Computed values

WC-type niobium nitride
functional: SevenNet-0 (machine-learned potential)
lowest optical phonon at the zone centre (negative if imaginary): 475.5 cm⁻¹

beta-silicon nitride, under +1.5% shear between [11-20] and [1-100]
functional: HSE06@PBE
theoretical band gap: 5.71 eV
measured: unstrained Si3N4 (amorphous): band gap = 5.0 eV (298 K)

ZrMoSi$_4$ in P2, no. 3, +0.8% strain applied along the [001] axis
functional: DFT-PBE
density of states within about 0.4 eV of the Fermi level: 0.316 states/eV per atom
energy relative to the unstrained cell: 0.704 meV/atom
uniaxial stress, positive in tension: 1.921 GPa

ordered GaP$_{0.2}$As$_{0.8}$ in Cm, no. 8
functional: DFT-PBEsol
theoretical band gap: 0.68 eV
measured: GaP0.2As0.8 (alloy, F-43m): band gap = 1.62 eV (300 K)

Cs2LiSbI6 in P4/mmm
functional: DFT-PBEsol
remark: doubtful: it includes the strain energy of another functional's geometry
formation energy: -1.17 eV per atom

defect chalcopyrite zinc thiogallate in I-4, no. 82, under biaxial strain of +1% in the (001) plane
functional: DFT-PBEsol
hole mass (harmonic mean over directions): 0.433 m_e
energy relative to the unstrained cell: 0.724 meV/atom
mean in-plane stress, positive in tension: 0.657 GPa

Sn$_3$S$_5$Se in P3m1, no. 156
functional: HSE06@PBE
theoretical band gap: 1.44 eV

VNbO$_4$ in P2$_1$, no. 4
functional: DFT-PBEsol
formation energy: -2.56 eV per atom

ordered TiSi$_{0.5}$Ge$_{0.5}$ in Pmmm, no. 47, under biaxial strain of +0.5% in the (001) plane
functional: rev-vdW-DF2
density of states within about 0.2 eV of the Fermi level: 0.598 states/eV per atom
energy relative to the unstrained cell: 0.456 meV/atom
mean in-plane stress, positive in tension: 0.853 GPa

ordered Sn$_{0.5}$Si$_{0.5}$O$_2$ in Cmmm, no. 65, under biaxial strain of +2.4% in the (001) plane
functional: WC
theoretical band gap: 1.77 eV

Ca$_3$SiTe in P3m1, no. 156, using the Ca$_3$SiSe cell parameters
functional: WC
remark: doubtful: the gap is so narrow that the bands may be crossed or inverted
theoretical smallest direct gap: 0.587 eV

ordered InP$_{0.5}$Sb$_{0.5}$ in P-4m2, no. 115
functional: vdW-DF-cx
volume: 30.7 Å³ per atom

BaMgS$_2$ in R-3m, no. 166
functional: DFT-PBE
hole mass (harmonic mean over directions): 0.456 m_e
shear modulus (Hill average): 23.10 GPa
Young's modulus (Hill average): 60.47 GPa
elastic constant C11: 75.48 GPa
elastic constant C12: 42.98 GPa

In2SbBi in P4mm, +2.4% biaxial strain in the (110) plane, other dimensions held
functional: PBE+D3(BJ)
mean in-plane stress, positive in tension: 1.899 GPa

CsCl-type CoFe
functional: DFT-PBE
density of states within about 0.2 eV of the Fermi level: 0.719 states/eV per atom
mean Fermi velocity: 3.852 10⁵ m/s
spin polarisation near the Fermi level: -57.44 %
largest spin moment on one atom: 2.784 μB
measured: ordered moment = 3.05 μB (ordered CsCl type, for Fe, approximate)

CdI2-type tin diselenide, +1.5% strain applied along the [1-100] axis
functional: GW (G0W0@PBE)
theoretical band gap: 0.61 eV
measured: unstrained SnSe2 (CdI2 type, P-3m1): band gap = 0.97 eV (single crystal, 300 K, indirect, forbidden transitions, optical absorption edge)